DFT results

compound & space group & system & theory & result & experiment \\
\hline
BiPdCa & #216 & - & r²SCAN+rVV10 & heat of formation -0.77 eV/atom & - \\
LaHfIr2 & Cmcm & no spin & r²SCAN+rVV10 & theoretical density 14.24 g/cc; cohesive energy (E_coh) 7.37 eV/atom; total DOS at the Fermi energy 0.53 per eV per atom & - \\
Ba2La2Bi3 & I213 & - & DFT-PBE & theoretical density 7.28 g/cc; cohesive energy (E_coh) 3.77 eV/atom; total DOS at the Fermi energy 0.70 per eV per atom & - \\
PtIr₂Hf & #12 & - & DFT-r2SCAN & theoretical density 20.33 g/cc; E_compound − E_competing phases -3 meV atom⁻¹; cohesive energy (E_coh) 7.54 eV/atom; total DOS at the Fermi energy 0.38 per eV per atom & - \\
Cu₃Gd₂ & #64 & - & DFT-r2SCAN & theoretical density 8.72 g/cc; E_compound − E_competing phases 38 meV atom⁻¹; cohesive energy (E_coh) 4.10 eV/atom; total DOS at the Fermi energy 0.67 per eV per atom & - \\
BiCdO2Cl & R-3m & - & r²SCAN+rVV10 & computed energy band gap 2.54 eV & - \\
CuGaS₂ with Be impurities at 10^19.6 cm⁻³, obtained under growth conditions of T = 825 °C, anion share 1 and Cu share 1 & - & - & HSE (33% exact exchange) defect energies with mass action & log₁₀(p/cm⁻³) 19.50; log₁₀(compensating charge density/cm⁻³) 18.73; dopant chemical potential relative to saturation -0.148 eV & - \\
Li₂HfCl₆ (lithium hafnium chloride) & #162 & - & r²SCAN+rVV10 & heat of formation -2.15 eV/atom & - \\
KRh2P2 & I4/mmm & - & r²SCAN+rVV10 & magnetic moment 0.00 Bohr magnetons per atom & - \\
Si(111) terminated with 2/3 P and 1/3 CF₃ under +3% strain & - & - & DFT-PBEsol & grafting energy E_graft 0.416 eV per site & - \\
Th2Co2Tl & Pmmn & - & r²SCAN+rVV10 & magnetic moment 0.00 Bohr magnetons per atom & - \\
Ru₅TcCr₃Ge₃ & #156 & - & DFT-PBEsol & heat of formation -0.19 eV/atom & - \\
L1₂-ordered AgPd₃ & - & - & DFT-r2SCAN & average volume per atom 15.4 A^3/atom & - \\
Cu₃TlSe₂ & #12 & - & DFT-HSE06 & average volume per atom 20.3 A^3/atom & - \\
Ca2O(OH)2 & P-3m1 & - & a hybrid's calculation of manganese's light (HSE06 ΔSCF on r²SCAN+U's structure, scaled to measurement) & photon energy of Mn(II) emission 1.75 eV & - \\
C49 hafnium disilicide(021) surface & #63 & - & DFT-PBE & vacuum work function 4.72 eV & HfSi2 (Cmcm): work function = 4.51 eV (298 K) \\
HgPt₄Mg₃ & #123 & - & DFT-r2SCAN & heat of formation -0.69 eV/atom & - \\
AlCaSi & #194 & - & DFT-r2SCAN & heat of formation -0.45 eV/atom & - \\
LaCu4Al & Cmmm & - & DFT-r2SCAN & heat of formation -0.28 eV/atom & - \\
beta-GaO(OH) & Pmn21 & - & DFT-r2SCAN & average volume per atom 7.8 A^3/atom & GaO(OH) (Pnma): volume = 8.19 Å³/atom (diffraction) \\
Cs₃Tl₂Cl₉ (cesium nonachlorodithallate(III)) & #164 & - & DFT-HSE06 & computed energy band gap 1.86 eV & - \\
PbNbS2 & P63/mmc & (0001) surface & DFT-r2SCAN & specific surface energy 0.44 J/m^2 & - \\
GeSi grown at 900 °C with 25% Si and Ga doping of 10^19 cm⁻³ & - & - & HSE (25% exact exchange in Si, 33% in Ge) defect energies with mass action & log₁₀(p/cm⁻³) 19.00; dopant chemical potential relative to saturation -0.780 eV & - \\
Lu2HgS4 & Fd-3m & - & r²SCAN+rVV10 & magnetic moment 0.00 Bohr magnetons per atom & - \\